DFT results

AgGa<sub>2</sub>IS<sub>3</sub> (#8); DD-r2SCANH; computed energy band gap 2.65 eV
ordered BeSn<sub>0.5</sub>Si<sub>0.5</sub>As<sub>2</sub> (#82), biaxially strained by +1.6% in the (110) plane; r2SCAN; computed energy band gap 0.84 eV
ordered ZnGa<sub>1.5</sub>Al<sub>0.5</sub>O<sub>4</sub> (#166), under biaxial strain of +3% in the (0001) plane, other dimensions fixed; HSE06; computed energy band gap 4.24 eV
F<sub>6</sub>GeLiRb (#149); LDA; computed energy band gap 6.18 eV
O<sub>5</sub>SW<sub>2</sub> (#99), under biaxial strain of +1.5% in the (110) plane, other dimensions fixed; PBE0; computed energy band gap 2.36 eV
AsBSi<sub>2</sub> (#122); r2SCAN+D4; computed energy band gap 0.25 eV
LiLuS<sub>2</sub> (#166); DSH; computed energy band gap 3.58 eV
BrCsF<sub>2</sub> (#58), biaxially strained by +0.5% in the (010) plane; DD-r2SCANH; computed energy band gap 7.98 eV
SnSSe (P63mc); DD-RSH-CAM; computed energy band gap 1.66 eV; vs experiment: SnSSe (alloy, P-3m1): band gap 1.59 eV (nanostructure, diffuse reflectance)
ordered Hg<sub>0.5</sub>Zn<sub>0.5</sub>S<sub>0.5</sub>Te<sub>0.5</sub> (#24), -0.75% [001] uniaxial strain; DD-r2SCANH; computed energy band gap 1.28 eV
Hf<sub>2</sub>Pt<sub>3</sub>Sc (#123); HISS; computed energy band gap 0.00 eV
Al<sub>3</sub>CuTi<sub>4</sub> (#123); r2SCAN+rVV10; computed energy band gap 0.00 eV
ordered Rb<sub>0.5</sub>K<sub>0.5</sub>LiSe (#99), under biaxial strain of +3% in the (110) plane, other dimensions fixed; DD-RSH-CAM; computed energy band gap 4.11 eV
VIr3 (P63/mmc); HSEsol; computed energy band gap 0.00 eV
LaGa3 (Pmmn); vdW-DF-C09; computed energy band gap 0.00 eV
Cd<sub>2</sub>SnTe<sub>4</sub>Tl<sub>2</sub> (#12), at the lattice parameters of Tl<sub>2</sub>SnZn<sub>2</sub>Te<sub>4</sub>; HISS+SOC; computed energy band gap 0.70 eV
Al<sub>3</sub>As<sub>2</sub>Cd<sub>3</sub>SbSe<sub>3</sub> (#8); AM05; computed energy band gap 1.03 eV
Ca<sub>6</sub>HfSSe<sub>7</sub> (#107); HSE06; computed energy band gap 2.78 eV
CuPt-ordered Ga2AsSb (R3m); LDA; computed energy band gap 0.00 eV; vs experiment: GaAs0.5Sb0.5 (alloy, F-43m): band gap 0.81 eV
ordered Ba<sub>0.5</sub>Sr<sub>0.5</sub>SeO<sub>3</sub> (#148), +0.5% [1-100] uniaxial strain; r2SCANh; computed energy band gap 5.49 eV
ordered Sr<sub>0.5</sub>Ca<sub>0.5</sub>AgP (#164); r2SCAN0; computed energy band gap 1.67 eV
BeN<sub>4</sub>Sn<sub>2</sub>Zn (#82), at the lattice parameters of BeZnGe<sub>2</sub>N<sub>4</sub>; M06-SX; computed energy band gap 2.73 eV
Ba<sub>3</sub>BeN<sub>2</sub>S (#123); HISS+SOC; computed energy band gap 1.21 eV
CuTa<sub>4</sub> (#69); LDA; computed energy band gap 0.00 eV